Calculated properties

As measured, CuInTe2 (I-42d) has a volume of 29.33 Å³/atom (diffraction). PBEsol predicts that CuInTe2 (I-42d) has a volume of 29.6 Å³/atom.
MACE-MPA-0 (machine-learned potential) gives K on the Sr site (KSr) in SrRuO3 (Imma) (1/6 substitution) a substitution energy of 2.94 eV.